Computed values

WGeSi [#107] by DFT-r2SCAN => mean atomic volume 14.2 Å^3/atom
Sc4YN5 [#166], +1% uniaxial strain along [0001], other dimensions held by DFT-PBEsol => nearest-neighbor distance averaged over all atoms 2.274 Å, shortest Y–neighbor distance in the first coordination shell 2.363 Å, maximum distance from Y to its first-shell neighbors 2.363 Å
CdBeSSe [P3m1] by PET-OMAD-S (machine-learned potential) => Hill-averaged shear modulus G_H 25.67 GPa, isotropic Young's modulus in the Voigt–Reuss–Hill (VRH) scheme 67.85 GPa, elastic tensor component C11 87.87 GPa, elastic tensor component C12 45.04 GPa, elastic tensor component C13 40.83 GPa, elastic tensor component C33 155.2 GPa
MnGeS2 [#12] by PET-OMat-S (machine-learned potential) => Hill-averaged shear modulus G_H 35.99 GPa, isotropic Young's modulus in the Voigt–Reuss–Hill (VRH) scheme 90.53 GPa, maximum phonon frequency at Γ (simulation cell) 274.4 cm⁻¹, Poisson's ratio ν_H in the Hill approximation 0.258, longitudinal sound velocity v_l (polycrystalline) 5.081 km/s, speed of sound (shear waves, polycrystal) 2.902 km/s
InGaAlAs3 [P3m1] by DFT-PBEsol => Hill-averaged shear modulus G_H 35.08 GPa, isotropic Young's modulus in the Voigt–Reuss–Hill (VRH) scheme 89.12 GPa, elastic tensor component C11 116.3 GPa, elastic tensor component C12 40.20 GPa, elastic tensor component C13 34.74 GPa
cadmium metagermanate (CdGeO3) [#167], -1% biaxial strain in the (0001) plane by DFT-PBEsol => out-of-plane strain normal to (0001) 0.703 %
Cu5Pd [#12], +1.6% biaxial strain in the (010) plane by SCAN => mean density of states in a window of roughly ±0.2 eV centred on E_F 0.313 states/eV per atom
PtHfS4 [#10] by PBE+D3(BJ) => mean atomic volume 19.8 Å^3/atom
anatase TiO2 [I41/amd], -2.4% uniaxial strain along [001] by rev-vdW-DF2 => mean atomic volume 11.4 Å^3/atom; vs experiment: unstrained TiO2 (I41/amd): volume 11.35 Å³/atom (298 K, diffraction)
ε-SnAg3 [#59] by DFT-PBEsol => mean density of states in a window of roughly ±0.2 eV centred on E_F 0.276 states/eV per atom
Ni4Sn3Si [Pm] by MACE-MPA-0 (machine-learned potential) (remark: without LO-TO splitting) => top zone-centre optical mode 316 cm⁻¹
NbHfO4 [#115] by DFT-PBEsol => ΔH_f -3.04 eV atom⁻¹
cubic Ag2O [Pn-3m] by DFT-PBEsol => minimum optical phonon frequency ω_min at the Γ point (imaginary modes negative) 43.77 cm⁻¹
Heusler InAg2Li [#225], +1% uniaxial strain along [111] by DFT-PBE => mean density of states in a window of roughly ±0.2 eV centred on E_F 0.290 states/eV per atom, avg. Fermi velocity v_F 12.09 10⁵ m/s, energy relative to the unstrained structure 0.537 meV atom⁻¹, uniaxial stress (tension positive) 0.970 GPa
VBrCl [#8], at 2 GPa by DFT (LDA) => largest local magnetic moment (spin contribution) 2.295 μ_B
ordered Ge1.5Si1.5N4 [#174], +1% uniaxial strain along [0001] by PBE0@PBE => calculated lowest direct bandgap 5.462 eV